Formula	Symmetry	System	Functional	Result	expt.
La2Ag4ZnGa	R-3m	-	LDA	atomic volume 20.6 Å³ per atom	-
Ti-Mo compound TiMo₆	Fmmm	-	LDA (VWN)	electronic DOS in a window of about ±0.2 eV centered on the Fermi energy 0.725 states/eV per atom	-
ordered Sn₀.₁₂₅Ge₀.₈₇₅	Amm2	under uniaxial strain of +2% in the [100] direction	optB88-vdW	atomic volume 26.3 Å³ per atom	-
Al₂SiO₅	Pnnm	-	MACE-MPA-0+D3(BJ) (machine-learned potential)	atomic volume 10.9 Å³ per atom	volume 10.71 Å³/atom (295 K, diffraction)
BaMgB₈ (barium magnesium boride)	Pmn2₁	lattice parameters set to CaMgB₈ values	PBE+D3	electronic DOS in a window of about ±0.4 eV centered on the Fermi energy 0.062 states/eV per atom	-
SnZnO₂ (tin zinc oxide)	P4mm	at 0.5 gigapascals	r²SCAN+D3(BJ)	lattice parameter a 3.869 angstrom; lattice constant c 13.09 angstrom; theoretical density 5.494 g/cc; avg. NN distance rNN 2.093 angstrom; minimum first-shell coordination distance d_min of Sn 2.211 angstrom; longest Sn bond length in the first coordination shell 2.244 angstrom	-
GeF₂ (germanium difluoride)	P2₁2₁2₁	under uniaxial strain of +3% in the [001] direction	rev-vdW-DF2	atomic volume 16.0 Å³ per atom	unstrained GeF2 (P212121): volume 16.73 Å³/atom (diffraction)
Sr2Hg2CTe	P-6	-	PBE	lattice parameter a 8.006 angstrom; lattice constant c 8.861 angstrom; theoretical density 7.252 g/cc; avg. NN distance rNN 2.905 angstrom; minimum first-shell coordination distance d_min of Te 3.203 angstrom; longest Te bond length in the first coordination shell 3.511 angstrom	-
MnCoP (manganese cobalt phosphide)	Pnma	(100) biaxial strain, ε = -1%	PET-OMat-S (machine-learned potential)	atomic volume 11.2 Å³ per atom	unstrained MnCoP (Pnma): volume 11.64 Å³/atom (diffraction)
Pt-Ni-Cu-Al compound PtNiCu₂Al₄	Pmm2	-	PBE	electronic DOS in a window of about ±0.2 eV centered on the Fermi energy 0.245 states/eV per atom	-
ordered Sn₀.₁₂₅Si₀.₈₇₅C	Pm	-	PBEsol	calculated lowest direct band-gap energy E_dir 1.486 eV	-
hcp Tm	P63/mmc	+3% biaxial strain in the (0001) plane, other dimensions held	CHGNet 0.3.0 (machine-learned potential)	strain-induced change in total energy 16.68 meV atom⁻¹; average in-plane stress (tensile positive) 2.787 GPa	-